{"formula": "Al2CaZn2", "sg": "I4/mmm, #139", "xc": "r2SCAN, from the optical spectrum", "plasma energy of the free electrons [eV]": 6.37}
{"formula": "KTa2S4", "sg": "P2/m", "xc": "r2SCAN+rVV10", "width of the clear window above the lowest plasmon [eV]": 0.00, "width of the hyperbolic range of photon energy [eV]": 1.53, "chroma C*": 34, "lightness L*": 66, "redness a*": 3, "yellowness b*": 34}
{"formula": "FLi2", "sg": "R-3m, #166", "xc": "r2SCAN+rVV10", "formation energy [eV per atom]": -2.01}
{"formula": "CKO2Ti2", "sg": "P-3m1, #164", "xc": "phonons alone in r2SCAN, at 300 K", "mean free path of electrons at 300 K in r2SCAN [nm]": 5.6}
{"formula": "Ca3Ir2PtSn3", "sg": "P-62m, #189", "xc": "r2SCAN", "density [g/cm³]": 9.01, "energy above competing phases [meV/atom]": 74, "cohesive energy [eV/atom]": 4.66, "states at Fermi level [per eV per atom]": 0.56}
{"formula": "AuO2Rh", "sg": "P6_3/mmc, #194", "xc": "HSE06", "calculated least direct gap [eV]": 2.55}
{"formula": "Ir2LaSi2", "sg": "I4/mmm, #139", "xc": "r2SCAN+rVV10", "formation energy [eV per atom]": -1.12}
{"formula": "AgCsHg3O4", "sg": "P-42_1m, #113", "xc": "r2SCAN", "volume [Å³ per atom]": 21.5}
{"formula": "V2MoO8", "sg": "P1", "xc": "r2SCAN", "volume [Å³ per atom]": 13.2, "experimental value": "V2MoO8 (Cmm2): volume = 13.18 Å³/atom (diffraction)"}
{"formula": "Cu3Se3TaTe", "sg": "R3m, #160", "xc": "r2SCAN", "volume [Å³ per atom]": 23.7}
{"formula": "CaGe", "sg": "Cmcm, #63", "xc": "r2SCAN", "lowest plasma frequency of any direction [eV]": 2.09, "highest plasma frequency of any direction [eV]": 3.66, "root-mean-square Fermi velocity [10⁵ m/s]": 5.05, "resistivity times mean free path [10⁻¹⁶ Ω m²]": 29.8, "resistivity times mean free path, along the best axis [10⁻¹⁶ Ω m²]": 19.9, "resistivity times mean free path, along the worst axis [10⁻¹⁶ Ω m²]": 52.7}
{"formula": "Fe2Ge2La", "sg": "I4/mmm, #139", "xc": "r2SCAN+rVV10", "density [g/cm³]": 7.26, "energy above competing phases [meV/atom]": 40, "cohesive energy [eV/atom]": 4.89, "states at Fermi level [per eV per atom]": 0.53}